{"compound": "ordered Mg0.125Zn0.875O", "space_group": "R3m", "system": "Al replacing Zn (site 1 of 7), 1-in-21 replacement", "method": "PBEsol", "remark": "doubtful", "calculated maximum gap around the Fermi energy [eV]": 0.427}
{"compound": "Nb4VC5", "system": "(110) film, about 9 Å thick ({321} on the underlying cubic axes), with Mo for the outermost Nb", "method": "HSE06", "N(E) within ~0.2 eV of EF [states/eV per atom]": 0.322}
{"compound": "Sc4Au3Ge", "space_group": "R-3m", "system": "neutral Au monovacancy (next to 3 Au, 3 Ge and 8 Sc), relative to the pure elements, supercell of 32 atoms", "method": "r2SCAN+SOC", "remark": "doubtful: it includes the strain energy of another functional's geometry", "formation energy [eV]": 1.61}
{"compound": "SrPbSe2", "space_group": "R-3m", "method": "r2SCAN", "effective mass of electrons [m0]": 0.24}
{"compound": "TiNbAlC", "space_group": "P-3m1", "system": "W substituting for Ti, 1 in 8", "method": "SevenNet-l3i5 (machine-learned potential)", "substitutional energy [eV]": 0.73}
{"compound": "ThFe4P12", "space_group": "Im-3", "system": "neutral Fe monovacancy, relative to the pure elements, supercell of 34 atoms", "method": "HSE06", "remark": "doubtful: it includes the strain energy of another functional's geometry", "formation energy [eV]": 4.82}
{"compound": "BeO", "space_group": "P42/mnm", "system": "Pt substituting for Be, 3.12% Pt", "method": "PBEsol", "total spin moment ms of the cell [Bohr magnetons]": 2, "largest on-site spin moment [Bohr magnetons]": 0.994}
{"compound": "Zr2Ti6Si7Ge", "space_group": "Cm", "system": "neutral Ti monovacancy (site 4 of 5), relative to the pure elements, supercell of 32 atoms", "method": "SevenNet-l3i5 (machine-learned potential)", "formation energy [eV]": 3.22}
{"compound": "LiFeTi2O6", "space_group": "R3", "system": "neutral Li-on-Ti antisite defect (6-fold site), 40-atom host supercell", "method": "r2SCAN+rVV10", "remark": "not the ground state", "total spin moment ms of the cell [Bohr magnetons]": 17, "largest on-site spin moment [Bohr magnetons]": 3.736}
{"compound": "BeLa3AlS7", "space_group": "P63", "system": "Sn replacing Al, 1-in-4 replacement", "method": "PET-OMat-S (machine-learned potential)", "substitutional energy [eV]": 2.62}
{"compound": "TiIr4Al5", "space_group": "P4/mmm", "method": "r2SCAN", "unit-cell parameter a [Å]": 2.950, "lattice parameter c [Å]": 16.07, "crystallographic density Dx [g/cc]": 11.30, "average nearest-neighbour interatomic distance [Å]": 2.606, "shortest nearest-neighbor distance [Å]": 2.576}
{"compound": "Zr3Zn3N", "space_group": "Fd-3m", "system": "Ti substituting for Zr, 1 in 12", "method": "PBEsol", "substitutional energy [eV]": 0.24}
{"compound": "SrCuF4", "space_group": "I4/mcm", "system": "O substituting for F, 1 in 16", "method": "r2SCAN", "unit-cell parameter a [Å]": 5.623, "lattice parameter c [Å]": 10.61, "mean separation between the doped site and its nearest neighbour (NN) [Å]": 1.845, "relative change in volume per atom [%]": -1.128}
{"compound": "ZrTeS4", "system": "Nb substituting for Te in a sheet, 1 in 6", "method": "HLE16", "IP [eV]": 7.08}
{"compound": "Sr2CuO2ClI", "space_group": "I4mm", "system": "neutral I vacancy, 35-atom cell", "method": "r2SCAN", "average outward displacement of the defect's nearest neighbors [Å]": -0.033, "maximum host-atom displacement [Å]": 0.200}
{"compound": "ZrVS4", "space_group": "Pc", "system": "(010) surface plane, 12.0 Å thick film", "method": "HSE06", "largest on-site spin moment [Bohr magnetons]": 1.724}
{"compound": "Cd2SPo", "space_group": "I-42d", "method": "HSEsol", "calculated direct band gap [eV]": 0.631}
{"compound": "ScIn2N3", "space_group": "Immm", "system": "(010) surface, 7.0 Å film", "method": "SCAN+rVV10", "calculated VBM–CBM gap [eV]": 0.87}
{"compound": "CaMgCu", "space_group": "P31m", "system": "neutral Cu monovacancy (next to 6 Ca and 3 Mg), relative to the pure elements, supercell of 27 atoms", "method": "r2SCAN", "formation energy [eV]": 0.33}
{"compound": "MgPb2Sn2Se5", "space_group": "Imm2", "system": "(100) surface plane, 8.3 Å thick film", "method": "HSE06", "surface energy γ [J/m^2]": 0.23}
{"compound": "GaSb (gallium antimonide)", "space_group": "R-3m", "method": "LDA", "remark": "doubtful: it includes the strain energy of another functional's geometry", "ΔEf [eV per atom]": -0.05, "measured": "GaSb (F-43m): formation enthalpy = -9.9 kcal/mol (298 K)"}
{"compound": "CuIn6Sb2", "space_group": "P-62m", "system": "(10-10) surface, 6.8 Å film", "method": "r2SCAN", "calculated VBM–CBM gap [eV]": 0.00}
{"compound": "Ba2Au5As3", "space_group": "P-4m2", "method": "MS0", "N(E) within ~0.4 eV of EF [states/eV per atom]": 0.288}
{"compound": "Nb8Al", "space_group": "Fmmm", "system": "Zr substituting for Nb (next to 2 Al and 12 Nb), 12.5% Zr", "method": "r2SCAN", "unit-cell parameter a [Å]": 4.686, "lattice constant b [Å]": 9.836, "lattice parameter c [Å]": 14.31, "⟨dNN⟩ (dopant site, 14-fold coordination) [Å]": 3.098, "relative change in volume per atom [%]": 2.848}
{"compound": "VW2Si6", "space_group": "I4/mmm", "system": "(110) surface plane, 6.7 Å thick film", "method": "r2SCAN", "surface energy γ [J/m^2]": 2.36}
{"compound": "rock-salt zirconium nitride", "space_group": "Fm-3m", "system": "Cr replacing Zr, 6.25% Cr-doped", "method": "PBEsol", "N(E) within ~0.4 eV of EF [states/eV per atom]": 0.360, "spin polarization near the Fermi level [%]": 10.03, "largest on-site spin moment [Bohr magnetons]": 2.205}
{"compound": "YIrGe", "space_group": "Pnma", "system": "(110) surface plane, 3.6 Å thick film", "method": "r2SCAN", "surface energy γ [J/m^2]": 1.72}
{"compound": "HfIrGe", "space_group": "P63mc", "method": "r2SCAN", "calculated VBM–CBM gap [eV]": 0.00, "measured": "HfIrGe (Pnma): band gap = 0 eV (a metal, no gap)"}
{"compound": "BaGa2O4 (barium gallate)", "space_group": "Ama2", "system": "neutral Ga monovacancy, 42-atom host supercell", "method": "r2SCAN+rVV10", "total spin moment ms of the cell [Bohr magnetons]": 1, "largest on-site spin moment [Bohr magnetons]": 0.704}
{"compound": "LiTl4F5", "space_group": "P1", "method": "PBEsol", "unit-cell parameter a [Å]": 9.519, "lattice constant b [Å]": 9.520, "lattice parameter c [Å]": 8.929}
{"compound": "Al7P3As4", "space_group": "P1", "system": "Sb replacing As (site 4 of 4), 1-in-8 replacement", "method": "PET-MAD-S 1.6 (machine-learned potential)", "substitutional energy [eV]": 1.09}
{"compound": "LaIr2SnSb", "space_group": "P4/nmm", "system": "(100) surface plane, 4.4 Å thick film", "method": "r2SCAN", "average nearest-neighbour interatomic distance [Å]": 2.670, "distance between the top and bottom atomic planes of the slab [Å]": 3.377, "shortest nearest-neighbor distance [Å]": 2.533}